Computed values

r²SCAN+D3(BJ)-ATM run on ZrS2Br2 (C2/m) finished: calculated band gap = 1.71 eV
B3PW91 run on Na2CuAg3Cl6 (C2) finished: calculated band gap = 3.07 eV
LDA run on ZrCu2Ge2 (Fmmm) finished: density of states within about 0.4 eV of the Fermi level = 0.310 states/eV per atom
OFR2 run on LiAuSn (P6_3/mmc) finished: volume = 19.0 Å³ per atom; vs measured: volume 19.01 Å³/atom (diffraction)
SevenNet-0 (machine-learned potential) run on Hf3PbO8 (Immm), -1% (001) biaxial strain finished: volume = 12.9 Å³ per atom
AM05 run on Ni2AuIn (P4/mmm) finished: formation energy = -0.06 eV per atom
MS-B86bl run on In4NAs2P (R3m) finished: volume = 24.9 Å³ per atom
SG4 run on YCoGa2 (Cmcm) finished: volume = 16.7 Å³ per atom
PBEsol run on GaAl2N3 (I4/mmm), +0.8% biaxial strain in the (001) plane finished: calculated smallest direct gap = 3.327 eV; vs measured: GaAl2N3 (alloy, P63mc): band gap 4.87 eV (film, optical transmittance and reflectance)
r²SCAN50 run on In2GaP2As (I-4m2), +3% (001) biaxial strain finished: calculated smallest direct gap = 3.011 eV
HSE06+BSE run on Mg3CdO4 (Pmmm), with the lattice vectors of Mg3ZnO4 finished: binding energy of the lowest direct exciton = 0.591 eV, refractive index at 589 nm with excitons = 1.901
HSE03 run on BeCu2Cl4 (I-42m) finished: lowest optical phonon at the zone centre (negative if imaginary) = 58.58 cm⁻¹
HSE06 run on Pt2CuZn (P4/mmm) finished: formation energy = -0.48 eV per atom
PBEsol run on RbMgSbI6 (P312) finished: bulk modulus = 10 GPa
rSCAN run on FeSi-type PdAl (remark: doubtful: it includes the strain energy of another functional's geometry) finished: formation energy = -0.94 eV per atom; vs measured: PdAl (phase not stated): formation enthalpy -185 kJ/mol
BLYP run on zinc-blende CdSe (F-43m) finished: volume = 31.2 Å³ per atom; vs measured: CdSe (P63mc): volume 28.05 Å³/atom (diffraction)
LDA run on MoNb (Fd-3m) (remark: doubtful) finished: density of states within about 0.2 eV of the Fermi level = 0.657 states/eV per atom, mean Fermi velocity = 7.353 10⁵ m/s
SevenNet-l3i5 (machine-learned potential) run on InGa2N3 (P3m1), +1.2% (0001) biaxial strain finished: energy relative to the unstrained cell = 3.725 meV/atom, mean in-plane stress, positive in tension = 3.708 GPa
WC run on Re2CoGa (F-43m), with the lattice vectors of Mn2CoGa finished: magnetic moment = 0.38 μB per atom
PBEsol run on KCuCl2 (I-42d), -1.5% biaxial strain in the (001) plane finished: volume = 23.3 Å³ per atom
PET-OMat-S (machine-learned potential) run on Ti2Pt2Cu2InAl (P-4m2) (remark: without LO-TO splitting) finished: highest zone-center phonon = 298 cm⁻¹
SevenNet-l3i5+D3(BJ) (machine-learned potential) run on anhydrous copper nitroprusside (FeCuC5N6O), under biaxial strain of +2.4% in the (001) plane, other dimensions fixed finished: energy relative to the unstrained cell = 6.765 meV/atom, mean in-plane stress, positive in tension = 2.231 GPa
HSE06 run on Ti2Rh (I4/mmm), -3% uniaxial strain along [001] finished: volume = 14.9 Å³ per atom
PET-MAD-S 1.6 (machine-learned potential) run on Ta2WCB2 (Amm2) (remark: doubtful: it relaxed to a cell whose proportions differ from the given one's by over 8%) finished: shear modulus (Hill average) = 103.0 GPa, Young's modulus (Hill average) = 267.9 GPa, Poisson's ratio (Hill average) = 0.301, longitudinal speed of sound in a polycrystal = 5.197 km/s, transverse speed of sound in a polycrystal = 2.773 km/s, elastic Debye temperature = 403.1 K
PBEsol run on CdAg2ZrS4 (I-4) finished: electron effective mass = 0.62 electron masses
HSE06 run on IrB (Pnma) finished: density of states within about 0.2 eV of the Fermi level = 0.074 states/eV per atom
PBEsol+DMFT run on AlB2-type CrB2 (P6/mmm) finished: largest lasting moment of a d shell in the paramagnet = 1.054 μB, largest instantaneous moment of a d shell = 2.145 μB, mass enhancement of the quasiparticles = 2.584
PBEsol run on Mg2Zn3S4Se (I-4m2) finished: electron effective mass = 0.19 electron masses
HSE06 run on FrInO2 (I-42d) finished: lowest optical phonon at the zone centre (negative if imaginary) = 50.79 cm⁻¹
PET-OMat-S (machine-learned potential) run on Co2AlSi2 (P-3m1), +3% (0001) biaxial strain finished: energy relative to the unstrained cell = 20.60 meV/atom, mean in-plane stress, positive in tension = 8.242 GPa
MACE-MPA-0 (machine-learned potential) run on BaIn2Se4 (I422) finished: formation energy = -1.02 eV per atom
SevenNet-0+D3(BJ) (machine-learned potential) run on BiSbS3 (Pmn2_1), with the lattice vectors of BiSbSe3 (remark: without LO-TO splitting) finished: highest zone-center phonon = 288 cm⁻¹